Within r2SCAN+rVV10, Ba2MgIr2 [Immm, No. 71] (remark: the magnetic order is undecided) is found to have a magnetic moment of 0.0 μB per atom. Within r2SCAN meta-GGA, Mg29Hf6BiN4 [P2/m, No. 10] is found to have a magnetic moment of 0.0 μB per atom. Within HSE06 hybrid DFT, CaPo [Fm-3m] is found to have a magnetic moment of 0.0 μB per atom. Within r2SCAN meta-GGA, Ti48Si15Bi [P-6m2, No. 187] is found to have a magnetic moment of 0.0 μB per atom. Within r2SCAN meta-GGA, VO [Pmmn] is found to have a magnetic moment of 0.0 μB per atom. Cu7Ga8 [Pm-3m] was studied in r2SCAN meta-GGA, where its magnetic moment equals 0.0 μB per atom. B2 DyMg was studied in r2SCAN meta-GGA (remark: 4f moments left out), where its magnetic moment equals 0.0 μB per atom. Within HSE06 hybrid DFT, LuHf2O4N [Cmcm, No. 63] is found to have a magnetic moment of 0.0 μB per atom. Na4Sb2O5 [P-1, No. 2] was studied in r2SCAN meta-GGA, where its magnetic moment equals 0.0 μB per atom. Zn7AuTa16O48 [C2/m] was studied in r2SCANh (remark: the magnetic order is undecided), where its magnetic moment equals 0.0 μB per atom. Within HSE06 hybrid DFT, LiAlO2 [I41/amd] is found to have a magnetic moment of 0.0 μB per atom. KBa2CoN3 [P21/m] was studied in r2SCAN meta-GGA, where its magnetic moment equals 0.0 μB per atom. Within r2SCAN meta-GGA, MoSi [P2_13, No. 198] is found to have a magnetic moment of 0.0 μB per atom. Ta19C20 [P4/m, No. 83] was studied in r2SCAN meta-GGA, where its magnetic moment equals 0.0 μB per atom. SrSnSe2 [P21/c] was studied in r2SCAN+rVV10, where its magnetic moment equals 0.0 μB per atom. NaCa(BF4)(SO4) [I-4m2, No. 119] was studied in r2SCAN+rVV10, where its magnetic moment equals 0.0 μB per atom. CuMnSe2 [I-42d, No. 122] was studied in r2SCAN meta-GGA, where its magnetic moment equals 1.0 μB per atom. CuBe4O5 [P4_2/mmc, No. 131] was studied in r2SCAN+U, where its magnetic moment equals 0.0 μB per atom. KSc4ZrOsIr3Au2 [P4mm, No. 99] was studied in DFT (PBEsol), where its magnetic moment equals 0.0 μB per atom. Within r2SCAN+U, CuTa16Mo7O48 [P1, No. 1] (remark: the magnetic order is undecided) is found to have a magnetic moment of 0.0 μB per atom. Within HSEsol, TlAg16Al7B8Se32 [P-4, No. 81] is found to have a magnetic moment of 0.0 μB per atom. Within HSE06 hybrid DFT, Ti3SnO8 [C2/m, No. 12] is found to have a magnetic moment of 0.0 μB per atom. InAlF6 [R-3] was studied in r2SCAN meta-GGA, where its magnetic moment equals 0.0 μB per atom. CsNaLu2Te4 [Cmcm, No. 63] was studied in r2SCAN+rVV10, where its magnetic moment equals 0.0 μB per atom. ScZr2Te2 [I4/mmm, No. 139] was studied in r2SCAN+rVV10 (remark: the magnetic order is undecided), where its magnetic moment equals 0.1 μB per atom. Cu3In5Sn [P3m1, No. 156] was studied in r2SCAN meta-GGA, where its magnetic moment equals 0.0 μB per atom. NaGaSiO4 [P6_3, No. 173] was studied in r2SCAN meta-GGA, where its magnetic moment equals 0.0 μB per atom. Within r2SCAN meta-GGA, SrCeGd11Cu3O24 [P1, No. 1] (remark: the magnetic order is undecided) is found to have a magnetic moment of 0.2 μB per atom. Within r2SCAN meta-GGA, AgCrSe2 [R3m, No. 160] (remark: the magnetic order is undecided) is found to have a magnetic moment of 0.8 μB per atom. Experiment gives it a saturation moment per atom of 0.7 μB (hexagonal delafossite-type, polar R3m, single crystal, in a saturating field, pulsed-field magnetization). B2O3 [I4/mcm, No. 140] was studied in r2SCAN meta-GGA, where its magnetic moment equals 0.0 μB per atom. Bi12Se19 [C2/m, No. 12] was studied in r2SCAN+rVV10, where its magnetic moment equals 0.0 μB per atom. Within r2SCAN meta-GGA, Hf2ReIr [Fm-3m, No. 225] is found to have a magnetic moment of 0.0 μB per atom.